Zn3WN4 (space group I-42m, #121) | DFT-r2SCAN | atomic volume: 12.2 Å^3/atom
Ga3AsBi2 (space group Cmc2_1, #36) | DFT-PBEsol | atomic volume: 28.4 Å^3/atom
ordered Ga0.625In0.375N (space group P3m1, #156) | GFN1-xTB (tight binding) | atomic volume: 14.4 Å^3/atom
Nb2WMo9 (space group Immm) | DFT-HSE06 | atomic volume: 15.8 Å^3/atom
RhIr2 (space group P-3m1, #164) | DFT-PBEsol | atomic volume: 13.9 Å^3/atom
Ca2ScAg3 (space group P4/mmm) | DFT-HSE06 | atomic volume: 23.9 Å^3/atom
MgVN2 (space group R-3m, #166) | TM | atomic volume: 9.1 Å^3/atom
K2ThSnSe4 (space group P2/m, #10) | PET-MAD-S 1.6+D3(BJ) (machine-learned potential) | atomic volume: 30.6 Å^3/atom
Ge2AlTaO6 (space group R-3m, #166) | DFT-HSE06 | atomic volume: 11.9 Å^3/atom
AgGaS2 (space group C2/m, #12) | DFT-r2SCAN | atomic volume: 20.4 Å^3/atom [experimental value: AgGaS2 (I-42d): volume = 21.15 Å³/atom (diffraction)]
ZnCd2HgSe4 (space group Pmm2, #25) | PET-OMAD-S+D3(BJ) (machine-learned potential) | atomic volume: 25.9 Å^3/atom
Zn5Al2S8 (space group I-4m2, #119) | DFT-PBEsol | atomic volume: 19.6 Å^3/atom
ordered Sc0.5In0.5N (space group I4_1/amd, #141) | DFT-r2SCAN | atomic volume: 12.1 Å^3/atom
B19 VPt | DFT-HSE06 | atomic volume: 13.8 Å^3/atom [experimental value: VPt (P4/mmm): volume = 14.08 Å³/atom (diffraction)]
PbCdSe2 (space group Pmc2_1, #26) | DFT-r2SCAN | atomic volume: 33.1 Å^3/atom
In2AlNAs2 (space group I-4m2, #119) | SCAN+rVV10 | atomic volume: 21.5 Å^3/atom
thortveitite-type Sc2Ge2O7 (space group C2/m) | PET-OMAD-S (machine-learned potential) | atomic volume: 12.4 Å^3/atom
Mg3Te2Se (space group Immm, #71) | DFT (LDA) | atomic volume: 23.1 Å^3/atom
NaHf2N3 (space group P-3m1) | DFT-PBEsol | atomic volume: 12.5 Å^3/atom
n = 3 Ruddlesden–Popper Sr4Ti3O10, +0.5% biaxial strain in the (001) plane | DFT-r2SCAN | atomic volume: 12.7 Å^3/atom
Sr2Ir2AlSi (space group P4mm, #99), -3% biaxial strain in the (001) plane | vdW-DF-cx (remark: doubtful: it relaxed to a cell whose proportions differ from the given one's by over 8%) | atomic volume: 22.2 Å^3/atom
MoTa3 (space group Immm, #71), at 8 GPa | DFT-HSE06 | atomic volume: 16.8 Å^3/atom
ordered Sn0.125Ge0.25Si0.625 (space group Pmm2, #25) | DFT-r2SCAN | atomic volume: 22.4 Å^3/atom
reidite (ZrSiO4) (space group I41/a) | rigid-ion Morse (force field) | atomic volume: 9.9 Å^3/atom [experimental value: volume = 9.81 Å³/atom (diffraction)]
NiTe2 (space group Pnnm) | optB88-vdW | atomic volume: 24.0 Å^3/atom [experimental value: NiTe2 (P-3m1): volume = 22.94 Å³/atom (diffraction)]
La2Ru2SiGe (space group Imma) | PET-OMAD-S (machine-learned potential) | atomic volume: 21.2 Å^3/atom
ε-Cu3Sn (space group Pmmn, #59) | MACE-MPA-0 (machine-learned potential) | atomic volume: 14.4 Å^3/atom [experimental value: volume = 14.05 Å³/atom (diffraction)]
MgZnO2 (space group P4/mmm), 3 + 3 superlattice | DFT-PBEsol | atomic volume: 9.6 Å^3/atom
Fr2BaCl4 (space group I4/mmm, #139) | DFT-r2SCAN | atomic volume: 45.3 Å^3/atom
Li2LaInTe4 (space group P2/m, #10) | DFT-PBEsol | atomic volume: 28.3 Å^3/atom
Al2NP (space group P3m1), at 4.5 GPa | MACE-MPA-0 (machine-learned potential) | atomic volume: 14.7 Å^3/atom
Rb4H2ClBr (space group P2/m, #10), at 6 GPa | PET-OMAD-S (machine-learned potential) | atomic volume: 24.4 Å^3/atom